Experimentally, WS2 (R3m) has a volume of 17.74 Å³/atom (diffraction).
Q: What does LDA give for 3R-WS2 (R3m)?
A: The volume per atom is 17.2 Å³/atom.

Experiment gives unstrained TiO2 (P21/c) a volume of 8.68 Å³/atom (diffraction).
Task: estimate the PBEsol result for baddeleyite-type titanium(IV) oxide (+1% isotropic strain within the (100) plane).
Answer: volume per atom 9.7 Å³/atom

Q: What does PBE give for Ga2NP (P3m1)?
A: The volume per atom is 16.1 Å³/atom.

Task: estimate the PBE result for orthorhombic Ag-Cu-In compound Ag$_2$CuIn (Pmm2).
Answer: volume per atom 17.6 Å³/atom

Experimentally, SnO2 (P42/mnm) has a volume of 11.92 Å³/atom (diffraction).
Task: estimate the PBEsol result for SnO2 (Fddd).
Answer: volume per atom 22.9 Å³/atom

Q: What does LDA give for orthorhombic ordered Cd$_{0.5}$Zn$_{0.5}$S$_{0.5}$Se$_{0.5}$ (Pmm2) (-1% isotropic strain within the (010) plane)?
A: The volume per atom is 22.9 Å³/atom.

Task: estimate the PET-MAD-S 1.6 (machine-learned potential) result for GaAl2 (Cmcm).
Answer: volume per atom 16.2 Å³/atom

Task: estimate the rev-vdW-DF2 result for WReS2Te2 (P3m1).
Answer: volume per atom 21.4 Å³/atom

Q: What does PBE give for rhombohedral Cr-Fe compound CrFe$_3$ (R$\bar{3}$m) (remark: not the ground state)?
A: The volume per atom is 10.9 Å³/atom.

Q: What does vdW-DF-cx give for BaSrTi2O6 (Pm)?
A: The volume per atom is 12.4 Å³/atom.

Q: What does PET-MAD-S 1.6 (machine-learned potential) give for orthorhombic ordered Hf$_{0.5}$Ti$_{0.5}$Ge (Amm2)?
A: The volume per atom is 17.1 Å³/atom.

Task: estimate the PET-OMAD-S (machine-learned potential) result for rhombohedral Sc$_4$In$_3$N$_7$ (scandium indium nitride) (R$\bar{3}$m) (R$\bar{3}$m-ordered, unlike-pair fraction 14%).
Answer: volume per atom 11.7 Å³/atom

As measured, unstrained Pd2Si (P-62m) has a volume of 13.94 Å³/atom (diffraction).
Q: What does PET-MAD-S 1.6 (machine-learned potential) give for hexagonal dipalladium silicide (P$\bar{6}$2m) (uniaxial [1$\bar{1}$00] strain of +1.2%)?
A: The volume per atom is 14.2 Å³/atom.

Task: estimate the PBEsol result for rhombohedral Ba$_2$OS (R$\bar{3}$m).
Answer: volume per atom 25.6 Å³/atom

Q: What does PET-MAD-S 1.6 (machine-learned potential) give for CoNi3Si8 (Cmmm) (-0.8% uniaxial strain along [010])?
A: The volume per atom is 12.7 Å³/atom.

Q: What does r2SCAN give for rhombohedral Ti$_2$NbTa$_2$C$_5$ (titanium niobium tantalum carbide) (R3m) (uniaxial [0001] strain of -1.5%)?
A: The volume per atom is 10.7 Å³/atom.

Task: estimate the PBEsol result for ScGaAl2As4 (I4/mmm).
Answer: volume per atom 19.0 Å³/atom

Task: estimate the rigid-ion Morse (force field) result for SiGe3O8 (P3m1).
Answer: volume per atom 19.8 Å³/atom

Q: What does GFN1-xTB (tight binding) give for rhombohedral ordered Sn$_{0.5}$Ge$_{0.5}$ (R3m) (+0.8% isotropic strain within the (0001) plane)?
A: The volume per atom is 28.8 Å³/atom.

Task: estimate the PET-OMat-S (machine-learned potential) result for cubic Sr-Pt compound SrPt$_2$ (Fd$\bar{3}$m).
Answer: volume per atom 20.4 Å³/atom

Q: What does Tersoff (force field) give for rhombohedral ordered Ge$_{0.125}$Si$_{0.875}$ (R3m) (-2.25% isotropic strain within the (0001) plane)?
A: The volume per atom is 19.7 Å³/atom.

Q: What does PET-MAD-S 1.6 (machine-learned potential) give for hexagonal Lu-Pt-Sn compound LuPtSn (P$\bar{6}$2m) (+3% isotropic strain within the (0001) plane)?
A: The volume per atom is 21.1 Å³/atom.

Q: What does PBE give for rhombohedral ordered Hf$_{0.75}$Ti$_{0.25}$W$_2$ (R3m) (uniaxial [0001] strain of +0.8%)?
A: The volume per atom is 18.2 Å³/atom.

Q: What does PBE give for SnSi3Ge4 (Amm2)?
A: The volume per atom is 23.9 Å³/atom.

Task: estimate the AM05 result for orthorhombic Pb$_2$SbTaO$_6$ (Amm2).
Answer: volume per atom 16.1 Å³/atom

Task: estimate the PET-OMAD-S (machine-learned potential) result for Ga4SbP3As2 (Cm).
Answer: volume per atom 22.7 Å³/atom

Q: What does PET-MAD-S 1.6 (machine-learned potential) give for hexagonal ordered Ni$_2$Ge$_{0.5}$Si$_{0.5}$ (P$\bar{6}$m2) (pressure: 5 GPa)?
A: The volume per atom is 10.8 Å³/atom.

Q: What does PBE give for trigonal ordered Sc$_{0.5}$Al$_{0.5}$N (P3m1)?
A: The volume per atom is 12.5 Å³/atom.

Task: estimate the PBE result for rhombohedral Li-Ag-Zn-Pb compound Li$_2$Ag$_4$ZnPb (R$\bar{3}$m) (-2.4% isotropic strain within the (0001) plane).
Answer: volume per atom 17.5 Å³/atom

Experiment gives Mn2AlB2 (Cmmm) a volume of 9.35 Å³/atom (diffraction).
Q: What does CHGNet 0.3.0 (machine-learned potential) give for Mn2AlB2 MAB phase (Cmmm)?
A: The volume per atom is 9.3 Å³/atom.

Q: What does PBEsol give for orthorhombic SnTeO$_4$ (Cmmm)?
A: The volume per atom is 13.3 Å³/atom.

Experimentally, unstrained RbLuSe2 (R-3m) has a volume of 29.06 Å³/atom (153 K, diffraction).
Task: estimate the SevenNet-0+D3(BJ) (machine-learned potential) result for rhombohedral RbLuSe$_2$ (rubidium lutetium selenide) (R$\bar{3}$m) (uniaxial [0001] strain of +3%).
Answer: volume per atom 29.3 Å³/atom